Calculated properties

We ran LDA on rhombohedral Ca3SiGe5 (R3, No. 146) (-0.8% (0001) biaxial strain) and found that its calculated band gap is 0.00 eV.
When tetragonal GeSiO4 (I4_1md, No. 109) (+1.5% uniaxial deformation along [001]) is calculated with rigid-ion Morse (force field), the elastic strain energy is 2.663 meV per atom and the uniaxial normal stress (compression negative) is 6.247 GPa.
When YZrS2 (R-3m) (at 12 GPa) is calculated with r2SCAN, the calculated band gap is 0.00 eV.
When rhombohedral NbVC2 (R-3m, No. 166) (in the unit cell of ZrVC2) is calculated with r2SCAN, the density of states within about 0.2 eV of the Fermi energy is 0.457 states/eV per atom and the average v_F is 4.592 10⁵ m/s.
We ran PET-OMat-S+D3(BJ) (machine-learned potential) on hexagonal SbI3 (P6_3, No. 173) (-3.6% uniaxial deformation along [11-20]) and found that its volume per atom is 39.9 Å³/atom. In experiments on unstrained SbI3 (R-3), the volume is 42.20 Å³/atom (diffraction).
We ran LDA on monoclinic CuAl4 (C2/m, No. 12) (at 10 GPa) and found that its volume per atom is 13.5 Å³/atom.
When a 2D sheet of SnSe (in-plane ε_xx = ε_yy = +1%) is calculated with PET-OMat-S (machine-learned potential), the elastic strain energy is 1.400 meV per atom and the mean in-plane 2D stress (positive = tensile) is 0.460 N/m.
When trigonal NiAl2 (P-3m1, No. 164) (+1.5% (0001) biaxial strain) is calculated with LDA, the calculated band gap is 0.00 eV.
We ran r2SCAN+D4 on Au3Cu (Pm-3m) (+1% uniaxial strain along [001]) and found that its average v_F is 8.937 10⁵ m/s, its elastic strain energy is 0.284 meV per atom and its uniaxial normal stress (compression negative) is 0.664 GPa.
We ran PBEsol on orthorhombic Ti5Nb5Ge6 (Amm2, No. 38) (+1.2% uniaxial deformation along [100]) and found that its unit-cell edge length a is 5.325 Å, its lattice constant b is 13.09 Å, its length of lattice vector c is 7.596 Å, its mass density is 7.148 g/cc, its nearest-neighbor distance averaged over all atoms is 2.586 Å and its smallest first-neighbour distance of germanium is 2.550 Å.
We ran rigid-ion Morse (force field) on trigonal MgZnO2 (P3m1, No. 156) and found that its total-energy difference E − E_Cm is 0.41 meV per atom.
We ran SCAN on rhombohedral SbAlP2 (R3m, No. 160) (remark: doubtful) and found that its density of states within about 0.2 eV of the Fermi energy is 0.073 states/eV per atom.